Simulation summary

At the MACE-MPA-0 (machine-learned potential) level, V7Co [Pm-3, cubic] shows a formation energy of -0.1 eV/atom.
At the HSE06 hybrid DFT level, Hf2Ni2AlAs [I-42d, tetragonal] (-1% uniaxial strain along [001]) shows a calculated band gap of 0.7 eV.
At the rVV10 level, Se [Cmme] (at 3 GPa) shows a volume of 26 Å³/atom. Experimentally, Se (P21/c) at ambient pressure has a volume of 28.47 Å³/atom (173 K, diffraction).
At the r2SCAN meta-GGA level, CdF2 [Pnma, orthorhombic] shows a bulk modulus of 100 GPa. In the lab, CdF2 (fluorite, Fm-3m) shows a bulk modulus of 105.4 GPa (295 K, adiabatic, ultrasonic pulse).